Simulation summary

| Formula | Space group | System | Theory | Remark | Result | measured |
|---|---|---|---|---|---|---|
| Ga$_{5}$P$_{3}$Te$_{3}$ | No. 8 | temperature: 300, grain: 20 | HSE06 | - | phonon thermal conductivity along c at room temperature from Boltzmann transport calculations with the HSE06 hybrid functional 8.85 W m⁻¹ K⁻¹ | - |
| BaSeO3 | P21/m | - | r2SCAN+rVV10 | - | calculated min. direct gap 4.28 eV | - |
| (10-14) ThYAs$_{2}$ surface | No. 166 | - | r2SCAN+rVV10 | - | electron work function 3.12 eV | - |
| BaBF$_{5}$ | No. 11 | - | HSE06 | - | calculated E$_{g}$ 9.97 eV | - |
| HgNd$_{4}$S$_{2}$ | No. 63 | - | r2SCAN | 4f moments left out; the magnetic order is undecided | max. atomic moment 0.08 μB; volume magnetization μ$_{0M}$ 0.05 T; absolute DOS spin polarization at E$_{F}$ 2 % | - |
| MnInO3 | P63cm | - | r2SCAN+U, quasi-harmonic to first order | - | average linear thermal expansion coefficient at room temperature (r2SCAN+U) 7.5 ppm/K; mean α$_{L}$ (r²SCAN+U, 300–1000 K) 9.0 ppm/K; r2SCAN+U Grüneisen parameter γ at room temperature 1.45; product of volumetric thermal expansion coefficient and isothermal bulk modulus at room temperature (r2SCAN+U) 4.02 MPa/K | - |
| RhSbS | No. 198 | - | HSE06+D3 | - | calculated min. direct gap 1.87 eV; density 8.10 g/cm3; E$_{compound}$ − E$_{competing}$ phases -158 meV atom⁻¹ | density 7.79 g/cm³ (pyrite type, 298 K, ordered, X-ray density) |
| antiperovskite CuMn$_{3}$N | No. 221 | double counting: fixed, bands: r2scan, kelvin: 600 | r2SCAN+DMFT at 600 K with no U on the anions and a fixed double counting, paramagnetic, with an assumed rate for phonons | - | DMFT resistivity in the paramagnetic state at 600 K 215 micro-ohm cm; Seebeck coefficient S of the paramagnetic phase at T = 600 K from DMFT -1 μV/K | - |
| Y3Ga5O12 | Ia-3d | (110) surface | r2SCAN | - | ionization energy 5.97 eV | - |
| (310) V$_{2}$B surface | No. 87 | - | r2SCAN | - | electron work function 4.14 eV | - |
| Zr$_{4}$ScTe$_{8}$ | No. 166 | - | r2SCAN | - | density 6.11 g/cm3; E$_{compound}$ − E$_{competing}$ phases 24 meV atom⁻¹; cohesive energy (E$_{coh}$) 4.58 eV atom⁻¹; density of states at the Fermi level 0.48 per eV per atom | - |
| SnCu$_{2}$BaS$_{4}$ | No. 152 | - | an optimally tuned hybrid with spin-orbit coupling | - | calculated E$_{g}$ 1.81 eV | band gap 1.96 eV (powder) |
| AgInGeS4 (001) | I-4 | - | r2SCAN+rVV10 | may be polar | surface energy σ 0.67 J/m^2 | - |
| Sc2O3 | R-3c | wavelength: 589 | HSE06 with independent particles | - | α$_{HSE06}$(589 nm) 0 per μm; ion-clamped IPA dielectric constant computed on HSE06 bands 3.80; Abbe value based on the HSE06 electronic structure 42.1 | Sc2O3 (Ia-3): electronic permittivity 4 (from n squared) |
| Hg$_{5}$O$_{2}$F$_{5}$ | No. 12 | - | r2SCAN+rVV10 | - | B$_{0}$ 85 GPa | - |
| Y4GeSe3 | I4/mmm | - | r2SCAN | - | B$_{0}$ 79 GPa | - |
| GaPd$_{4}$La$_{2}$Ge$_{3}$ | No. 115 | - | r2SCAN | - | E$_{form}$ -0.90 eV atom⁻¹ | - |
| CsCr(SO4)2 | C2/m | - | HSE06, on the structure from r2SCAN+U | - | electronic dielectric constant 2.62 | - |
| (010) V$_{2}$U$_{2}$O$_{11}$ surface | No. 14 | - | r2SCAN | - | surface energy σ 0.44 J/m^2 | - |
| Hf3SnO8 | P2 | - | HSE06 | - | static ε$_{r}$ 17.8 | Hf3SnO8 (alloy, Pbcn): static permittivity 13 (dielectric measurement) |
| CsDyZnTe3 | Cmcm | (010) surface | r2SCAN+rVV10 | - | surface energy σ 0.31 J/m^2 | - |
| AgPtCa$_{2}$ | No. 11 | - | r2SCAN | - | modulus of rigidity (G) 23 GPa; Young modulus 61 GPa | - |
| Ni$_{6}$WV | No. 123 | - | r2SCAN | the magnetic order is undecided | max. atomic moment 0.49 μB; volume magnetization μ$_{0M}$ 0.00 T; absolute DOS spin polarization at E$_{F}$ 0.00 %; energy advantage of parallel spin alignment over the best alternative arrangement -3 meV per magnetic atom | - |
| Ga$_{5}$Mg | No. 189 | - | r2SCAN | - | atomic volume 18.2 Å3/atom | - |